Pt₅Se₇Te₃ (space group P1), antimony atom occupying a tellurium lattice site (Sb_Te) (site 3 of 3), 1/6 substitution | r2SCAN+rVV10 | electronic density of states near the Fermi level (within about 0.4 eV) 0.239 states/eV per atom
W2Co4NiPt (space group Cmmm) | r²SCAN | density ρ 14.74 g/cm³ | mean distance to the closest neighbouring atom 2.497 Å | mean Pt–neighbor distance (12 nearest neighbors) 2.615 Å | mean Ni–neighbor distance (12 nearest neighbors) 2.538 Å
ThCd₂(101̄1) surface (space group P6/mmm), 8.0 Å slab | HSE (remark: doubtful: it includes the strain energy of another functional's geometry) | specific surface energy 0.97 J/m²
Sc6Sn2O (space group P-3m1) | GGA-PBEsol | V/N 19.2 A^3/atom
BaAlBO₃F₂ (space group P6̄2c), tin atom occupying an aluminum lattice site (Sn_Al), 1/6 substitution | r²SCAN | total magnetic moment per cell 1 Bohr magnetons | maximum local spin moment 0.194 Bohr magnetons
Ti₄GaS₈ (space group F4̄3m) | r²SCAN | cell parameter a 9.969 Å
CsC (space group Pnma) | HSE (remark: doubtful: the cell isn't fully relaxed) | V/N 31.8 A^3/atom
Y₂PtAg (space group P4/mmm) | PET-OMAD-S (machine-learned potential) | min. optical phonon freq. at Γ (imag. as negative) 78.86 1/cm
Na₂InGaSe₄(100) surface (space group I4̄), 10.1 Å slab | HSE | electron affinity 3.49 eV
Ag₅F₃Br₂ (space group C2/m), neutral silver monovacancy (V_Ag) (4-fold site), calculated in a cell of 30 atoms | r²SCAN | average outward movement of the atoms coordinating the defect site 0.250 Å | largest atomic shift in the host crystal 0.383 Å
PbNbF₆ (space group Fm3̄m), tantalum atom occupying a niobium lattice site (Ta_Nb), 1/4 substitution | GGA-PBEsol | electronic density of states near the Fermi level (within about 0.4 eV) 1.008 states/eV per atom
Hf2FeIn (space group P4/mmm), (110) surface, 6.4 Å film | WC (remark: doubtful: it includes the strain energy of another functional's geometry) | specific surface energy 1.72 J/m²
Zr₄InGeN₂ (space group P6̄m2) | HISS | electronic density of states near the Fermi level (within about 0.2 eV) 0.324 states/eV per atom
RbSb(001) surface (space group P2₁2₁2₁), 12.7 Å slab | r²SCAN | ionisation energy 2.24 eV
Pt2Te (space group P63/mmc), (0001) surface, 13.0 Å film | r2SCAN+SOC | electronic density of states near the Fermi level (within about 0.2 eV) 0.391 states/eV per atom
La₄GeP₂ (space group Cmcm) | GGA-PBEsol | electronic density of states near the Fermi level (within about 0.4 eV) 0.688 states/eV per atom | isotropic shear modulus μ (Hill approximation) 25.17 GPa | Young's modulus (Voigt–Reuss–Hill average) 66.36 GPa | Hill-averaged Poisson ratio 0.318 | polycrystalline longitudinal sound velocity 4.075 km/s | polycrystalline shear wave velocity 2.104 km/s
BaZnAl₂(112̄0) surface (space group R3̄m), 8.6 Å slab | r2SCAN+D3(BJ)-ATM | work function φ 3.34 eV
Hf4Cu4Ge2Si2BiSb3 (space group Fmm2) | r²SCAN | electronic density of states near the Fermi level (within about 0.4 eV) 0.233 states/eV per atom | alloy formation enthalpy from the P4̄m2 parent compounds Hf₂Cu₂GeSiSb₂ and Hf₂Cu₂GeSiBi₂ 2.040 meV atom⁻¹
Mg₂C₃ (space group Pnnm) | HSE | calculated largest energy gap near the Fermi level 2.440 eV | calculated HOMO-LUMO gap 2.440 eV
IrCoCuAl, (110)-oriented film, film thickness ~8 Å | GGA-PBEsol | work function φ 4.90 eV
RaGaAs (space group P3m1) | r²SCAN | ΔH_f -0.76 eV per atom
MgAl2GeO6 (space group C2/c), (001) surface, 10.0 Å film | GGA-PBEsol | electron affinity 4.36 eV
BaSrCuSi₂O₇ (space group P2₁) | r2SCAN+D4 (remark: doubtful) | conduction-band effective mass 2.22 m₀
MnAgAl₂ (space group P4/mmm) | GGA-PBEsol | B_0 124 GPa
Hf₃Ti₂W₃C₄ (space group P3m1), neutral hafnium monovacancy (V_Hf) (site 2 of 3), calculated in a cell of 48 atoms | r²SCAN | average outward movement of the atoms coordinating the defect site 0.031 Å | largest atomic shift in the host crystal 0.323 Å
Ta₃NbW₈ (space group P3m1), neutral tantalum monovacancy (V_Ta) (next to 1 Nb and 7 W), calculated in a cell of 36 atoms | GAM | electronic density of states near the Fermi level (within about 0.4 eV) 0.595 states/eV per atom
rhombohedral LaGaO3 (space group R-3c), Sr substituting for La, 1 in 8 | HSE | calculated largest energy gap near the Fermi level 5.273 eV | calculated HOMO-LUMO gap 0.000 eV | maximum local spin moment 0.063 Bohr magnetons; vs lab value: undoped LaGaO3 (Pnma): band gap 4.4 eV
Ga₂TeSe (space group P3m1), atomically thin sheet, 2-layer | r2SCAN+D3(BJ) | mean distance to the closest neighbouring atom 2.497 Å | thickness t measured between outermost atomic centres 13.11 Å | mean spacing of neighbouring layers 8.272 Å
Bi₃Sb₉Se₁₀Cl₂Te₆ (space group P1), far configuration | rVV10 (remark: doubtful: the cells may differ in a second way, such as a distortion that only some of them made, so their differences needn't come from the stated change) | pair binding energy (negative = bound) 0.060 eV
HgZn2S2Te (space group Imm2), (100) surface, 8.0 Å film | HSE | electron affinity 3.65 eV
VCr(111) surface (space group Fd3̄m), 10.0 Å slab | GGA-PBEsol | specific surface energy 3.58 J/m²
Ta₈Mo(110) surface (space group I4/mmm), 13.9 Å slab | GGA-PBEsol | electronic density of states near the Fermi level (within about 0.2 eV) 1.183 states/eV per atom